DFT results

At the GGA-PBE level, TiZr2SiO8 (Cmmm, no. 65) (-2% [100] uniaxial strain) shows a length of lattice vector a of 6.426 Å, a cell length b of 6.643 Å, a cell length c of 6.202 Å, a theoretical density of 4.847 g/cc, a mean nearest-neighbor separation of 1.889 Å and a minimum distance from Si to its nearest neighbors of 1.788 Å. According to MACE-MPA-0+D3(BJ) (machine-learned potential), rock-salt AgCl (Fm-3m, no. 225) (+1.5% [110] uniaxial strain) has an E_strain of 0.212 meV per atom and a σ_uniaxial (tensile > 0) of 0.216 GPa. At the revTPSS level, NbZrHf2O8 (Amm2, no. 38) (remark: doubtful) shows an electronic DOS in a window of about ±0.4 eV centered on the Fermi energy of 0.304 states/eV per atom. According to r2SCAN meta-GGA, AgPtTa3W3 (Pmmm, no. 47) has a length of lattice vector a of 3.433 Å, a cell length b of 4.417 Å, a cell length c of 8.761 Å, a theoretical density of 17.47 g/cc, a mean nearest-neighbor separation of 2.772 Å and a minimum distance from Pt to its nearest neighbors of 2.784 Å. According to GGA-PBE, Ru2LaNaO6 (P4/mmm, no. 123) has a formation energy from the elements of -1.66 eV per atom. At the r2SCAN+D4 level, AlGa3O6 (R3, no. 146) shows a computed smallest direct gap of 4.472 eV. Experimentally, Al0.5Ga1.5O3 (alloy, monoclinic beta, C2/m) has a band gap of 5.15 eV (film, XPS energy loss onset). According to GGA-PBEsol, Pb3S2Se (P31m, no. 157) has a hole conductivity effective mass (directional harmonic mean) of 0.237 mₑ. At the GGA-PBE level, AlInAsP (Pm, no. 6) (remark: without LO-TO splitting) shows a top zone-centre optical mode of 394 cm⁻¹. According to r2SCAN meta-GGA, Al4PAs2Sb (R3m, no. 160) (uniaxial strain ∥ [0001]: +1%, transverse dimensions constant) (remark: without LO-TO splitting) has a top zone-centre optical mode of 425 cm⁻¹. According to revPBE, Mg4SiGe (P4/mmm) has a V/N of 22.2 Å³/atom. At the r2SCAN+D3(BJ)-ATM level, SnCs2F6 (Fm-3m, no. 225) shows a V/N of 21.0 Å³/atom. According to rev-vdW-DF2, GeSi6C7 (R3m, no. 160) has a formation energy from the elements of 0.63 eV per atom. According to DFT-LDA, PbTiO4 (Cmmm) (+1.2% biaxial strain in the (001) plane) has a me* of 0.28 mₑ. According to GGA-PBEsol, AlLaO3 (Imma, no. 74) (pressure: 2 GPa) has a length of lattice vector a of 5.321 Å, a cell length b of 7.514 Å, a cell length c of 5.344 Å, a theoretical density of 6.649 g/cc, a mean nearest-neighbor separation of 2.004 Å and a minimum distance from Al to its nearest neighbors of 1.892 Å. In experiments on AlLaO3 (pseudocubic perovskite, R-3c) at ambient pressure, the density is 6.51 g/cm³ (single crystal, 298 K). At the GFN1-xTB (tight binding) level, rock-salt GaP shows a ΔE relative to the ZB phase of 353.1 meV per atom. According to MACE-MPA-0 (machine-learned potential), PdPtMn2 (Pmmm, no. 47) (remark: not the ground state; without LO-TO splitting) has a top zone-centre optical mode of 236 cm⁻¹.